Calculated properties

When Ge4S2SeTe [Pm] is calculated with rev-vdW-DF2, the b lattice parameter is 3.850 Å, the c-axis lattice parameter is 11.00 Å, the calculated density is 4.917 g/cm³, the mean nearest-neighbor separation is 2.495 Å, the cell angle beta (conventional cell) is 90.26 degrees and the minimum first-shell coordination distance d_min of Te is 2.726 Å.
When a freestanding sheet of GeO is calculated with DFT (PBEsol) (remark: doubtful), the b lattice parameter is 4.432 Å.
We ran DFT (PBE) on α-BiB3O6 (+2.25% biaxial strain in the (100) plane) (remark: doubtful) and found that its b lattice parameter is 5.702 Å. When BiB3O6 (monoclinic, C2) is measured, a = 7.116, b = 4.993, c = 6.508 Å (crystal structure from earlier work, on the paper's own axes).
We ran DFT (PBEsol) on Mg2HfO4 [Imma] (remark: doubtful) and found that its b lattice parameter is 6.268 Å and its ⟨d⟩ from the Hf site to its 6 NNs is 2.087 Å.
We ran PBE+D3(BJ) on ScTaCl8 [P2] (-1% biaxial strain in the (001) plane) (remark: doubtful) and found that its b lattice parameter is 7.220 Å and its c-axis lattice parameter is 6.257 Å.
When MoO3 [Cmcm] is calculated with rev-vdW-DF2 (remark: doubtful), the b lattice parameter is 14.42 Å.
We ran DFT (PBEsol) on Ga [Cmce] (remark: doubtful) and found that its b lattice parameter is 7.575 Å. In the lab, Ga (Cmce) shows a = 4.511, b = 7.645, c = 4.517 Å (diffraction, on the paper's own axes).
When InPS2Te2 [C2] (-1% biaxial strain in the (001) plane) is calculated with PBE+D3(BJ) (remark: doubtful), the b lattice parameter is 9.428 Å.